{"formula": "cadmium mercury sulfide Cd₅HgS₆", "sg": "P3m1", "xc": "PBEsol", "volume [Å³ per atom]": 24.8}
{"formula": "2H-gallium phosphide", "case": "-0.75% biaxial strain in the (10-10) plane", "measured": "unstrained GaP (F-43m): volume 20.24 Å³/atom (diffraction)", "xc": "r2SCAN", "volume [Å³ per atom]": 20.0}
{"formula": "Ba2La2Cu2S4TeSe", "sg": "Amm2", "xc": "PBEsol", "volume [Å³ per atom]": 27.1}
{"formula": "CsTaOI3Br", "sg": "P1", "xc": "r²SCAN+D3(BJ)", "volume [Å³ per atom]": 33.8}
{"formula": "diplatinum silicide", "sg": "I4/mmm", "case": "+2.4% biaxial strain in the (100) plane", "measured": "unstrained Pt2Si (I4/mmm): volume 15.49 Å³/atom (diffraction)", "xc": "HSE12", "volume [Å³ per atom]": 15.5}
{"formula": "InGa₃PAs₃", "sg": "Pmm2", "xc": "LDA", "volume [Å³ per atom]": 22.7}
{"formula": "magnesium lead tin telluride MgPb₃Sn₂Te₆", "sg": "P3m1", "xc": "r²SCAN+SOC", "volume [Å³ per atom]": 32.5}
{"formula": "InAg₃ intermetallic", "sg": "Pmmm", "measured": "InAg3 (Pm-3m): volume 17.79 Å³/atom (diffraction)", "xc": "SevenNet-0 (machine-learned potential)", "volume [Å³ per atom]": 19.3}
{"formula": "In₂Al₂P₃As", "sg": "P4̄m2", "xc": "r2SCAN", "volume [Å³ per atom]": 23.6}
{"formula": "CaTlSbBr₂Cl₄", "sg": "C2", "case": "-1.5% uniaxial strain along [001]", "xc": "PBEsol", "volume [Å³ per atom]": 32.8}
{"formula": "SnO2", "sg": "P6322", "measured": "SnO2 (P42/mnm): volume 11.92 Å³/atom (diffraction)", "xc": "PBEsol", "volume [Å³ per atom]": 24.0}
{"formula": "lanthanum iridium antimonide LaIrSb", "sg": "I4₁md", "xc": "MS-PBEl", "volume [Å³ per atom]": 24.9}
{"formula": "ZrPb", "sg": "Cmcm", "xc": "PET-OMat-S (machine-learned potential)", "volume [Å³ per atom]": 25.1}
{"formula": "Ag₂Au intermetallic", "sg": "I4/mmm", "xc": "PET-OMat-S (machine-learned potential)", "volume [Å³ per atom]": 17.8}
{"formula": "SnGe₃Si₆", "sg": "Imm2", "case": "-3% biaxial strain in the (100) plane", "xc": "PET-MAD-S 1.6 (machine-learned potential)", "volume [Å³ per atom]": 21.3}
{"formula": "L10 NiFe", "measured": "volume 11.49 Å³/atom (diffraction)", "xc": "LAK", "volume [Å³ per atom]": 11.9}
{"formula": "Ba₃SSe₂", "sg": "Immm", "xc": "HSE06", "volume [Å³ per atom]": 35.2}
{"formula": "HfPtNi₂ intermetallic", "sg": "P4/mmm", "xc": "PBEsol", "volume [Å³ per atom]": 13.6}
{"formula": "titanium tungsten carbide Ti₂W₂C₃", "sg": "C2/m", "xc": "HISS", "volume [Å³ per atom]": 10.9}
{"formula": "potassium niobium selenide KNbSe₃", "sg": "R3̄", "xc": "PBEsol", "volume [Å³ per atom]": 28.0}
{"formula": "N₂Te₃O", "sg": "Cc", "xc": "rVV10", "volume [Å³ per atom]": 20.7}
{"formula": "Cd₃In₃P₃Se₂S", "sg": "Cm", "xc": "r2SCAN", "volume [Å³ per atom]": 26.6}
{"formula": "beryllium copper tin telluride BeCu₂SnTe₄", "sg": "I4̄", "case": "-2.4% uniaxial strain along [100]", "xc": "MACE-MPA-0 (machine-learned potential)", "volume [Å³ per atom]": 27.6}
{"formula": "Ti3Cu", "sg": "Pm-3n", "measured": "Ti3Cu (P4/mmm): volume 15.53 Å³/atom (diffraction)", "xc": "PET-OMAD-S (machine-learned potential)", "volume [Å³ per atom]": 14.9}
{"formula": "gallium aluminum antimonide Ga₃Al₂Sb₅", "sg": "C2", "xc": "PBEsol", "volume [Å³ per atom]": 28.8}
{"formula": "Ga4Al2PSb5", "sg": "P3m1", "xc": "PBEsol", "volume [Å³ per atom]": 27.3}
{"formula": "barium magnesium zinc selenide Ba₆MgZnSe₈", "sg": "R32", "xc": "r2SCAN", "volume [Å³ per atom]": 33.2}
{"formula": "MgZn3Se3Te", "sg": "R3m", "xc": "r2SCAN", "volume [Å³ per atom]": 25.1}
{"formula": "BaPbSe3", "sg": "C2/m", "xc": "PET-MAD-S 1.6 (machine-learned potential)", "volume [Å³ per atom]": 34.1}
{"formula": "W2HfSi2C5", "sg": "P3m1", "xc": "r2SCAN", "volume [Å³ per atom]": 12.4}
{"formula": "zirconium monotelluride", "sg": "P6̄m2", "case": "+1.6% biaxial strain in the (10-10) plane", "measured": "unstrained ZrTe (P-6m2): volume 23.63 Å³/atom (diffraction)", "xc": "LDA", "volume [Å³ per atom]": 23.5}
{"formula": "RuCo₂Ni₂ intermetallic", "sg": "R3̄m", "case": "+0.8% biaxial strain in the (0001) plane", "xc": "MACE-MPA-0 (machine-learned potential)", "volume [Å³ per atom]": 11.9}